First-principles data

Crystal & Symmetry & System & experiment & Method & Remark & Result \\
\hline
Co$_7$Cu$_3$ & P3m1 & cell parameters taken from Co$_7$Pd$_3$ & - & PBE & - & net magnetic moment 1.18 μB/atom \\
magnesium ferrite (MgFe$_2$O$_4$) & I4$_1$/amd & - & MgFe2O4 (spinel, Fd-3m): ordered moment = 3.89 μB (for Fe, Fe3+ on tetrahedral A site, 14 mol% Mg on A sites, neutron diffraction) & WC & - & largest spin moment on one atom 3.864 μB \\
Al$_4$CuRh & P4/mmm & P = 2.5 GPa & - & WC & - & density of states within about 0.2 eV of the Fermi level 0.459 states/eV per atom \\
NbO$_8$Si$_2$Zr & I$\bar{4}$m2 & +2.4% [001] uniaxial strain & - & PET-OMat-S (machine-learned potential) & - & volume 11.2 Å³/atom \\
ordered InGa$_{0.5}$Al$_{0.5}$O$_3$ & P$\bar{6}$m2 & +2.25% [0001] uniaxial strain & - & SevenNet-0+D3(BJ) (machine-learned potential) & - & volume 11.5 Å³/atom \\
Ag$_6$CuLiO$_4$ & C2 & ε$_{biax}$ = +2% in the (010) plane, all other strains zero & - & PBE & doubtful: the cells may differ in a second way, such as a distortion that only some of them made, so their differences needn't come from the stated change & mean distance to the nearest neighbour 2.120 Å; shortest distance from O to its first shell of neighbours 2.054 Å; longest distance from O to its first shell of neighbours 2.243 Å \\
S$_8$TaTi$_2$V & Cmm2 & biaxial ε$_∥$ = +1.5%, (100) plane & - & PBE & - & net magnetic moment 0.13 μB/atom \\
Co$_5$Cu$_3$Fe$_2$ & P3m1 & - & - & SevenNet-0 (machine-learned potential) & - & volume 11.3 Å³/atom \\
As$_6$Ga$_2$In$_5$P & R3m & - & - & PBEsol & - & volume 26.2 Å³/atom \\
AlHO$_2$ & Pa$\bar{3}$ & +0.8% [001] uniaxial strain & unstrained AlHO2 (Pnma): volume = 7.38 Å³/atom (diffraction) & SCAN & - & volume 6.7 Å³/atom \\
ordered Sn$_{0.75}$Ge$_{0.25}$O$_2$ & P2 & +2% [010] uniaxial strain & - & rSCAN & - & computed smallest direct gap 2.002 eV \\
Cu$_2$O$_3$Zn & - & free-standing 2D crystal & - & LDA & - & work function 5.11 eV \\
CoCu$_6$Ni$_2$Pt$_3$ & Pmm2 & biaxial ε$_∥$ = +1.2%, (100) plane & - & PBEsol & - & density of states within about 0.4 eV of the Fermi level 0.820 states/eV per atom; spin polarisation near the Fermi level -22.31 %; largest spin moment on one atom 1.616 μB; energy relative to the unstrained cell 3.275 meV/atom; mean in-plane stress, positive in tension 3.826 GPa \\
ordered Sc$_{0.6}$Al$_{0.4}$N & R$\bar{3}$m & - & - & PBE & - & lattice constant a 3.080 Å; lattice constant c 37.66 Å; density 4.168 g/cm³; mean distance to the nearest neighbour 2.164 Å; shortest distance from Sc to its first shell of neighbours 2.218 Å; longest distance from Sc to its first shell of neighbours 2.220 Å \\
H$_4$MgSr & P4/mmm & - & - & AM05 & - & volume 12.5 Å³/atom \\
HfZrO4 & P-4m2 & +0.75% biaxial strain in the (001) plane & - & PET-OMat-S (machine-learned potential) & - & volume 11.5 Å³/atom \\